formula; symmetry; case; method; volume [Å³/atom]; expt.
HgSnGaF6; P3; -; r2SCAN+rVV10; 14; -
La3GaO; P4/mmm; -; SCAN+rVV10; 24; -
Cd7Sn3; C2/m; -; GGA-PBEsol; 23; -
VTi2W3; P4/mmm; -; GGA-PBEsol; 15; -
SnSiP2; I-42d; -; HSE03; 21; -
SnGe3; P3m1; -2% uniaxial strain along [11-20]; MACE-MPA-0 (machine-learned potential); 26; -
Y3IrAg2; P-3m1; -; PET-OMAD-S (machine-learned potential); 21; -
CO2; Cc; -; MACE-MPA-0+D3(BJ) (machine-learned potential); 8; CO2 (Pa-3): volume = 14.82 Å³/atom (150 K, diffraction)